Calculated properties

Within DFT (PBEsol), ordered MgS0.5Se0.5 (space group P-4m2) (-1% biaxial strain in the (001) plane) is found to have a softest optical mode frequency at q = 0 (negative if unstable) of 93.66 1/cm, an average high-frequency dielectric constant of 4.465, a long-wavelength index of refraction (isotropic average) of 2.113 and a birefringence (ne − no) of 0.005.
nitratine (NaNO3) (space group R-3c) (+1.5% biaxial strain in the (0001) plane, other dimensions held) was studied in HSE06@PBE, where its computed minimum vertical band gap equals 5.438 eV.
Within PET-MAD-S 1.6 (machine-learned potential), Li4Br3Cl (space group Pm-3m) is found to have a softest optical mode frequency at q = 0 (negative if unstable) of -87.43 1/cm.
SnO (space group F-43m) was studied in DFT-LDA, where its total energy with respect to the P4/nmm structure equals 536.6 meV per atom.
B1 PbTe (+1.2% uniaxial strain along [001]) was studied in DFT (PBEsol) (remark: without LO-TO splitting), where its highest optical phonon frequency at Γ equals 45 1/cm. Measurements on unstrained PbTe (Fm-3m) find a highest zone-centre phonon of 31.7 cm⁻¹ (a transverse optical mode, at 300 K).
Within DFT-LDA, MgCd3S2Se2 (space group Amm2) is found to have an atomic volume of 24.9 Å3/atom.
BaLu2Co2O7 (space group C2/m) was studied in PBE+U, where its computed k-mesh bandgap (can be wider than the actual bandgap, values under 0.1 eV given as 0) equals 0.00 eV.
Within DFT (PBE), Ti3SiO8 (space group R-3) is found to have an atomic volume of 9.2 Å3/atom.
Within DFT (PBE), Ti2S2Te (space group I41md) is found to have an atomic volume of 22.8 Å3/atom.
GdAgGe (space group P-62m) (+1.6% biaxial strain in the (0001) plane) was studied in PET-OMat-S (machine-learned potential), where its atomic volume equals 21.9 Å3/atom. In experiments on unstrained GdAgGe (P-62m), the volume is 20.92 Å³/atom (diffraction).
Within DFT (PBE), PdNiGeSi (space group Pm) is found to have a ρ of 7.666 g cm⁻³, a mean nearest-neighbor separation of 2.379 Å, a length of lattice vector a of 5.502 Å, a length of lattice vector b of 3.461 Å, a c lattice constant of 6.047 Å and a cell angle beta (conventional cell) of 90.03 °.
Cd3Bi2 (space group Pn-3m) was studied in DFT (PBEsol), where its atomic volume equals 32.7 Å3/atom.
CoNiF4 (space group Cmmm) (+1.2% biaxial strain in the (001) plane) was studied in LDA+U (remark: doubtful: the cell isn't fully relaxed), where its highest spin moment of any atom equals 2.693 Bohr magnetons, its strain energy per atom equals -2.080 meV per atom and its mean in-plane stress (negative in compression) equals 1.110 GPa.
La2YSc3O9 (space group P4/mmm) was studied in MACE-MPA-0 (machine-learned potential) (remark: without LO-TO splitting), where its highest optical phonon frequency at Γ equals 810 1/cm.
Within DFT (PBEsol), Ta4CN (space group P312) (+1.6% biaxial strain in the (11-20) plane) is found to have a length of lattice vector a of 5.362 Å, a c lattice constant of 9.982 Å, a ρ of 15.26 g cm⁻³, a mean nearest-neighbor separation of 2.153 Å, a shortest center-to-vertex distance in the Ta coordination polyhedron of 2.147 Å and a maximum first-shell bond length around tantalum of 2.189 Å.
Within DFT (PBEsol), WN (space group P63mc) is found to have a K0 of 322 GPa. In the lab, WN (P-6m2) shows a bulk modulus of 342 GPa (powder, hydrostatic volume compression).
Bi5AsSe3Te3 (space group P3m1) was studied in rVV10, where its formation energy equals -0.26 eV atom⁻¹.
Ba2OTe (space group R-3m) (+1.5% biaxial strain in the (11-20) plane, other dimensions held) was studied in SevenNet-0 (machine-learned potential), where its strain energy per atom equals 4.298 meV per atom and its mean in-plane stress (negative in compression) equals 1.372 GPa.
rhombohedral perovskite LaAlO3 (+2% biaxial strain in the (0001) plane, other dimensions held) was studied in DFT (PBE), where its strain energy per atom equals 11.81 meV per atom and its mean in-plane stress (negative in compression) equals 8.190 GPa.
Within MACE-MPA-0+D3(BJ) (machine-learned potential), ordered LiTa0.5Nb0.5O3 (space group R3) (at 6 GPa) is found to have an atomic volume of 10.2 Å3/atom.
Within r2SCAN meta-GGA, ordered In0.75Al0.25N (space group Pm) is found to have a ρ of 6.257 g cm⁻³, a mean nearest-neighbor separation of 2.021 Å, a length of lattice vector a of 5.556 Å, a length of lattice vector b of 3.419 Å, a c lattice constant of 5.973 Å and a cell angle beta (conventional cell) of 90.24 °.
Within DFT (PBE), ordered CdSn0.5Ge0.5O3 (space group R3) is found to have a K0 of 149 GPa.
YSc2N3 (space group Cmcm) (-1.5% uniaxial strain along [010]) was studied in r2SCAN meta-GGA, where its CBM effective mass equals 0.40 m0.
K2BaGeO4 (space group C2) (on the lattice of K2PbGeO4) was studied in HSE06 hybrid DFT, where its computed minimum vertical band gap equals 4.560 eV.